Calculations on TaSbO$_{5}$ (space group Pm) with DFT-LDA (remark: doubtful) yield a theoretical energy band gap of 1.47 eV. Calculations on TaNbSb$_{2}$ (space group Imm2) with DFT (PBE) yield a theoretical energy band gap of 0.00 eV. Calculations on Zn2SnGeO6 (space group R3) (-2.4% biaxial strain in the (0001) plane) with GLLB-SC yield a theoretical energy band gap of 4.38 eV. With HSE06 hybrid DFT, we obtain for ScGe2SbTe5 (space group P3m1) a theoretical energy band gap of 0.64 eV. With HSE06 hybrid DFT, we obtain for MgGeN$_{2}$ (space group P2$_{1}$/c) (ε$_{biax}$ = -1% in the (010) plane) a theoretical energy band gap of 3.78 eV. In experiments on MgGeN2 (Pna21), the band gap is 4.28 eV (film, optical transmittance). With DFT-LDA, we obtain for NiPd$_{2}$In (space group F$\bar{4}$3m) (at 6 gigapascals) a theoretical energy band gap of 0.00 eV. Calculations on LiTaO$_{3}$ (space group C2/c) (-3% biaxial strain in (100), no Poisson relaxation) with PBE0@PBE yield a theoretical energy band gap of 6.73 eV. In the lab, unstrained LiTaO3 (R3c) shows a band gap of 4.7 eV. Calculations on TiO$_{2}$-B (+2.4% biaxial strain in (001), no Poisson relaxation) with DFT (PBEsol) yield a theoretical energy band gap of 2.67 eV. As measured, TiO2 (TiO2 (B), C2/m) has a band gap of 3.0 eV (n-type). With GLLB-SC, we obtain for BaO (space group Pbcm) (lattice fixed to that of PbO) a theoretical energy band gap of 4.11 eV. When unstrained BaO (Fm-3m) is measured, the band gap is 3.9 eV. Calculations on marcasite FeS$_{2}$ (space group Pnnm) with DFT (PBEsol) yield a theoretical energy band gap of 0.95 eV. With HSE06@PBE, we obtain for SnS2 (space group Fd-3m) (+0.75% biaxial strain in the (001) plane) a theoretical energy band gap of 1.98 eV. Measurements on SnS2 (P-3m1) find a band gap of 2.1 eV (n-type). With r2SCAN meta-GGA, we obtain for In2AlP2As (space group P3m1) a theoretical energy band gap of 1.12 eV. Calculations on TiSiO$_{4}$ (space group Cmmm) (-1% axial strain in the [001] direction) with GW (G0W0@PBE) yield a theoretical energy band gap of 2.71 eV. Calculations on Ga3AlO6 (space group Cm) (-0.75% uniaxial strain along [001]) with GLLB-SC yield a theoretical energy band gap of 4.90 eV. In experiments on Al0.5Ga1.5O3 (alloy, monoclinic beta, C2/m), the band gap is 5.15 eV (film, XPS energy loss onset). With DFT (PBE), we obtain for SnWO$_{5}$ (space group I4mm) a theoretical energy band gap of 2.04 eV. With revPBE, we obtain for MnZn$_{3}$ (space group P4/mmm) (+2.25% biaxial strain in (100), no Poisson relaxation) a theoretical energy band gap of 0.00 eV. With DFT (PBEsol), we obtain for In4Cl3Br (space group P4/mmm) a theoretical energy band gap of 0.73 eV. Calculations on ScGaBiAlO$_{6}$ (space group R3) with r²SCAN0 yield a theoretical energy band gap of 5.27 eV. Calculations on ZrTa$_{2}$C$_{3}$ (space group P2$_{1}$/m) with DFT-LDA yield a theoretical energy band gap of 0.00 eV. Calculations on GaAl$_{2}$Sb$_{2}$As (space group Imm2) with PBE+D3 yield a theoretical energy band gap of 0.53 eV. Calculations on NaBa$_{4}$Bi$_{3}$O (space group I4/mcm) (+3% axial strain in the [001] direction) with HSE06@PBE yield a theoretical energy band gap of 0.85 eV. Calculations on FeRu (space group Pm$\bar{3}$m) with DFT (PBEsol) yield a theoretical energy band gap of 0.00 eV. With DFT-LDA, we obtain for MoAl$_{2}$ (space group P4/mmm) (+1.5% biaxial strain in (001), no Poisson relaxation) a theoretical energy band gap of 0.00 eV. In the lab, unstrained MoAl2 (phase not stated) shows a band gap of 0 eV (metallic, no gap). With r2SCAN meta-GGA, we obtain for InGa4AlN6 (space group Cm) a theoretical energy band gap of 2.11 eV.